compound  symmetry  case  measured  functional  volume per atom [Å^3/atom]
ordered MgS$_{0.5}$Se$_{0.5}$  No. 115  +2.4% strain applied along the [001] axis  -  PET-MAD-S 1.6 (machine-learned potential)  24.6
Y$_3$Sc$_5$O$_4$  No. 5  -  -  DFT-r2SCAN  17.3
PtB  No. 139  -  PtB (P63/mmc): volume = 9.91 Å³/atom (diffraction)  rev-vdW-DF2  13.9
ordered Zn$_{0.2}$Cd$_{0.8}$Se  No. 160  -  -  r2SCAN+D4  27.3